Computed values

Compound; Space group; Case; Theory; Remark; Result; expt.
Bi3SbSe3Te3; -; neutral Te vacancy (next to 5 Bi and 1 Sb) in a sheet, 20-atom simulation cell; GGA-PBEsol; -; computed HOMO-LUMO energy gap ΔEHL 0.000 eV; -
MnFePtCo; P4mm; -; optB86b-vdW; -; net spin moment 2.11 μB/atom; -
GaP; C2/m; neutral Ga self-interstitial, -1% biaxial (11-20) strain, 36-atom supercell, Ga-rich conditions; r²SCAN; doubtful: it includes the strain energy of another functional's geometry; ΔEf 3.50 eV; -
YCl; -; S dopant on a Cl site in a sheet, doped with 12.5% sulfur; GGA-PBE; doubtful; density of electronic states g(E) within roughly 0.4 eV on either side of the Fermi level 1.081 states/eV per atom; -
ZrTaNbGa9; Cm; -; GGA-PBE; -; density of electronic states g(E) within roughly 0.4 eV on either side of the Fermi level 0.220 states/eV per atom; -
TaMoSe4; Cm; -; optB88-vdW; -; density of electronic states g(E) within roughly 0.2 eV on either side of the Fermi level 0.553 states/eV per atom; -
VCoCr2Cl12; -; atomically thin sheet; GGA-PBEsol; -; net spin moment 0.50 μB/atom; -
La2Al2I; P6_3/mmc; -; PW91; -; density of electronic states g(E) within roughly 0.4 eV on either side of the Fermi level 0.529 states/eV per atom; -
HfZrSiGeO8; I-4m2; -; MACE-MPA-0 (machine-learned potential); -; "GH 84.60 GPa; Young's modulus E in the Hill approximation 222.2 GPa; elastic modulus C11 340.7 GPa; elastic modulus C12 70.28 GPa; elastic modulus C13 139.9 GPa; elastic modulus C33 443.7 GPa"; -
(0 1 0) GeSiO4 surface; Cmmm; slab thickness = 12.4 Å; rev-vdW-DF2; doubtful: it includes the strain energy of another functional's geometry; E_surf 1.29 J/m^2; -
(10-10) Cs2ClI surface; R-3m; slab thickness = 10.1 Å; PBE0@PBE; -; EA 1.15 eV; -
(1 1 0) ZrTiN2 surface; P4/mmm; slab thickness = 4.4 Å; GGA-PBE; -; WF 2.51 eV; -
SnCdSeTe; R3m; In dopant on a Sn site, 1 in every 7 substituted; PET-OMAD-S (machine-learned potential); doubtful: it includes the strain energy of another functional's geometry; substitution energy 0.07 eV; -
MoSeTe; P-3m1; -; GGA-PBEsol; -; hole effective mass (harmonic mean over directions) 1.131 m_0; -
Cd2SbTaAs4; Pmm2; S dopant on an As site (next to 2 Cd and 2 Sb), 1 in every 16 substituted; GGA-PBEsol; doubtful: the cells may differ in a second way, such as a distortion that only some of them made, so their differences needn't come from the stated change; mean dopant-site bond length (CN = 4) 2.688 angstrom; -
(0 0 1) InGaS3 surface; C2/m; slab thickness = 14.0 Å; HSE; -; computed band gap 0.77 eV; bulk InGaS3 (P61): band gap 2.73 eV (imaging spectroscopic ellipsometry)